Compound	Space group	System	Functional	Remark	Cell volume per atom [Å³ per atom]	experiment
TaAlO₄	F-43m	-	hybrid DFT (HSE06)	-	23.6	TaAlO4 (C2/m): volume = 11.73 Å³/atom (diffraction)
TaAu5	C2/m	at 3 GPa	EAM (force field)	doubtful: it relaxed to a cell whose proportions differ from the given one's by over 8%	17.1	-
InSnBi	F-43m	-	DFT (r2SCAN)	-	32.3	-
Al₃Rh₂Mn	P4/mmm	+1% biaxial strain in the (110) plane	DFT (PBEsol)	-	13.0	-